First-principles data

crystal, symmetry, case, theory, remark, result, measured
Hg3In3As2PSe3, Cm, +4.5% biaxial strain in the (010) plane, PET-MAD-S 1.6 (machine-learned potential), -, lowest optical phonon at the zone centre (negative if imaginary) 28.96 cm⁻¹, -
CsRbV2N4, F-43m, "+2% uniaxial strain along [110], other dimensions held", DFT-r2SCAN, -, lowest optical phonon at the zone centre (negative if imaginary) 68.09 cm⁻¹, -
tetragonal CdHgZn2Se4 (cadmium mercury zinc selenide), P-42m, applied [110]–[001] shear of +1.5%, MACE-MPA-0 (machine-learned potential), -, lowest optical phonon at the zone centre (negative if imaginary) 29.49 cm⁻¹, -
rhombohedral InGaS2 (indium gallium sulfide), R3m, uniaxial strain ∥ [0001]: +1%, rVV10, -, lowest optical phonon at the zone centre (negative if imaginary) 20.60 cm⁻¹, -
trigonal Ba3Al3Ge2SbO14, P321, -, DFT-r2SCAN, -, lowest optical phonon at the zone centre (negative if imaginary) 86.93 cm⁻¹; mean electronic relative permittivity 3.142; long-wavelength refractive index (mean over directions) 1.772; birefringence (extraordinary less ordinary index) -0.004, -
monoclinic CdZn2Te3 (cadmium zinc telluride), Cc, under biaxial strain of -0.75% in the (001) plane, DFT-PBEsol, -, lowest optical phonon at the zone centre (negative if imaginary) 34.79 cm⁻¹, -
monoclinic Sr2SeS2, C2/m, using the Ba2SeS2 cell parameters, DFT-PBEsol, -, lowest optical phonon at the zone centre (negative if imaginary) 32.81 cm⁻¹; mean electronic relative permittivity 6.100; long-wavelength refractive index (mean over directions) 2.470, -
tetradymite-type Bi2Te2Se, R-3m, +5.4% shear strain between [11-20] and [1-100], HSE06+D3(BJ), -, lowest optical phonon at the zone centre (negative if imaginary) 38.59 cm⁻¹, -
V2Mn, I4/mmm, "-1.5% biaxial strain in the (110) plane, other dimensions held", DFT-HSE06, -, lowest optical phonon at the zone centre (negative if imaginary) 255.1 cm⁻¹, -
hexagonal Hf6PtAl2 intermetallic, P-62m, -, DFT-HSE06, -, lowest optical phonon at the zone centre (negative if imaginary) 88.16 cm⁻¹, -
K3Ta2SbO9, P-3m1, -, DFT-PBEsol, -, lowest optical phonon at the zone centre (negative if imaginary) 153.7 cm⁻¹; mean electronic relative permittivity 4.844; long-wavelength refractive index (mean over directions) 2.201; birefringence (extraordinary less ordinary index) -0.015, -
Ta2GaC MAX phase, -, under biaxial strain of -1.2% in the (0001) plane, DFT-PBEsol, -, lowest optical phonon at the zone centre (negative if imaginary) 62.66 cm⁻¹, -
monoclinic FeC2N2S2, C2/m, uniaxial strain ∥ [100]: +0.75%, rVV10, not the ground state, lowest optical phonon at the zone centre (negative if imaginary) 119.0 cm⁻¹, -
BaLaPt2Bi2, P-3m1, -, DFT-HSE06, -, lowest optical phonon at the zone centre (negative if imaginary) 37.80 cm⁻¹, -
trigonal TiSnTe4 (titanium tin telluride), P3m1, +1.5% biaxial (0001) strain at constant perpendicular cell length, rVV10, -, lowest optical phonon at the zone centre (negative if imaginary) 13.15 cm⁻¹, -
monoclinic CaCdZnO3 (calcium cadmium zinc oxide), P2_1/m, -, DFT-r2SCAN, -, lowest optical phonon at the zone centre (negative if imaginary) 78.60 cm⁻¹; mean lattice thermal conductivity at 300 K 2.525 W/(m K); mean lattice thermal conductivity at 300 K with a single isotope of each element 2.534 W/(m K), -
orthorhombic BaYCuSe3 (barium yttrium copper selenide), Cmcm, under biaxial strain of -3% in the (001) plane, DFT-PBEsol, -, lowest optical phonon at the zone centre (negative if imaginary) 48.35 cm⁻¹, -
ilmenite magnesium metastannate, -, -, SevenNet-l3i5 (machine-learned potential), -, lowest optical phonon at the zone centre (negative if imaginary) 144.9 cm⁻¹, -
hexagonal LiRuAs (lithium ruthenium arsenide), P-62m, -, MACE-MPA-0 (machine-learned potential), -, lowest optical phonon at the zone centre (negative if imaginary) 102.6 cm⁻¹, -
triclinic Bi3SbS4Br4, P1, under biaxial strain of +1.2% in the (100) plane, HSE06+D3(BJ), -, lowest optical phonon at the zone centre (negative if imaginary) 34.74 cm⁻¹, -
GaIn3As4, P-3m1, +4.5% shear strain between [1-100] and [0001], DFT-r2SCAN, -, lowest optical phonon at the zone centre (negative if imaginary) 32.37 cm⁻¹, -
alpha-cristobalite germanium dioxide, P4_12_12, under biaxial strain of +3% in the (110) plane, DFT-r2SCAN, -, lowest optical phonon at the zone centre (negative if imaginary) 68.67 cm⁻¹; mean electronic relative permittivity 2.713; long-wavelength refractive index (mean over directions) 1.647, unstrained GeO2 (P42/mnm): electronic permittivity 4.1 (in the basal plane); unstrained GeO2 (amorphous): refractive index 1.61 (at 587.1 nm)
cubic Co7Ag intermetallic, Fm-3m, -, MACE-MPA-0 (machine-learned potential), -, lowest optical phonon at the zone centre (negative if imaginary) 73.03 cm⁻¹, -
alpha-cristobalite silica, P4_12_12, under biaxial strain of +1% in the (110) plane, DFT-PBEsol, -, lowest optical phonon at the zone centre (negative if imaginary) 24.29 cm⁻¹, -